{"formula": "rhombohedral CdCo3O4", "sg": "No. 166", "xc": "PBEsol+U", "remark": "not the ground state", "net magnetic moment [μB/atom]": 1.12}
{"formula": "EuIr2Ge2", "sg": "Fmmm", "xc": "DFT (PBEsol)", "net magnetic moment [μB/atom]": 1.37}
{"formula": "trigonal ZrVSe3Te", "sg": "No. 156", "xc": "rVV10", "net magnetic moment [μB/atom]": 0.18}
{"formula": "rhombohedral copper chromium diselenide (CuCrSe2)", "sg": "No. 160", "case": "at 15 GPa", "xc": "DFT (PBEsol)", "net magnetic moment [μB/atom]": 0.69}
{"formula": "Eu3Mg2Cu2P4", "sg": "P-3m1", "xc": "DFT (r2SCAN)", "net magnetic moment [μB/atom]": 1.91}
{"formula": "tetragonal NiCu2In", "sg": "No. 123", "case": "on the lattice of NiCu2Al", "xc": "DFT (PBEsol)", "net magnetic moment [μB/atom]": 0.00}
{"formula": "tetragonal europium dicarbide (EuC2)", "sg": "No. 139", "case": "+3% biaxial strain in the (001) plane", "experiment": "unstrained EuC2 (C2/c): saturation moment per atom = 2.233 μB (ceramic, 2.5 K, vibrating sample magnetometry up to 14 T)", "xc": "HSE12", "net magnetic moment [μB/atom]": 2.33}
{"formula": "rhombohedral CdNiC2O6", "sg": "No. 148", "case": "+1% biaxial strain in the (0001) plane", "xc": "DFT-LDA", "net magnetic moment [μB/atom]": 0.20}